Simulation summary

Compound  Space group  Theory  Remark  Result  observed
cuprite (Cu2O)  -  PBE  without LO-TO splitting  top optical phonon 609 cm-1  highest zone-centre phonon 605 cm⁻¹ (cuprite, single crystal, infrared reflectance with Kramers-Kronig transformation)
ordered Ga0.25Al0.75  C2/m  rev-vdW-DF2  -  density of states within about 0.2 eV of the Fermi level 0.410 states/eV per atom  -